| compound | space group | method | remark | calculated VBM–CBM gap [eV] | measured |
|---|---|---|---|---|---|
| zinc chromate | Cmcm, orthorhombic | HSE06 | - | 3.4 | - |
| LiMo2Te4F | P63/mmc | HSE06 | - | 1.5 | - |
| NaSbF6 | R-3 | HSE06 | - | 7.8 | - |
| CsZrBrCl6 | P-1, triclinic | an optimally tuned hybrid with spin-orbit coupling | - | 4.8 | - |
| CsBrF4 | Immm | HSE06 | - | 5.1 | - |
| Ba3TaCuAs4 | P21/m | HSE06 | - | 1.0 | - |
| Er3CuSiS7 | P63 | HSE06 | 4f levels left out | 2.8 | - |
| cesium silver antimony iodide | I4/m, tetragonal | HSE06 | - | 1.1 | - |
| RbBiS2 | R-3m, rhombohedral | HSE06 | - | 2.0 | band gap 1.36 eV (300 K, thermal gap) |
| layered LiRhO2 | - | DD-r2SCANH with spin-orbit coupling | - | 3.5 | - |
| ZrPtSn | F-43m | r2SCAN+rVV10 | - | 1.1 | - |
| calcium tungstate | P2/c, monoclinic | HSE06 | - | 4.9 | - |
| SrAlGeH | P3m1, trigonal | r2SCAN+rVV10 | - | 1.0 | - |
| Pr2MgAu4Hg2 | R-3m, rhombohedral | GGA-PBEsol | 4f levels left out | 0.0 | - |
| ZnGa2P4 | C2/c | HSE06 | - | 1.2 | - |
| Ca2Ti3O8 | Cmm2, orthorhombic | HSE06 | - | 4.4 | - |
| SnNb2S4 | R-3m, rhombohedral | r²SCAN | - | 0.0 | - |
| lithium niobite | P6_3/mmc, hexagonal | r²SCAN | - | 1.8 | - |
| Bi2TeS2 | P3m1, trigonal | HSE06 | - | 1.4 | - |
| AlSiTe3 | R-3, rhombohedral | r²SCAN | - | 1.6 | - |
| zinc nitride fluoride | Pmc2_1, orthorhombic | HSE06 | - | 2.6 | Zn2NF (phase not stated): band gap 2.8 eV |
| Cs2KAlCl6 | Fm-3m, cubic | r2SCAN+rVV10 | - | 5.5 | - |
| CsInSiS4 | C2, monoclinic | HSE06 | - | 4.2 | - |
| lutetium sulfide | Pnma, orthorhombic | HSE06 | - | 1.4 | Lu2S3 (corundum, R-3c): band gap 3.18 eV |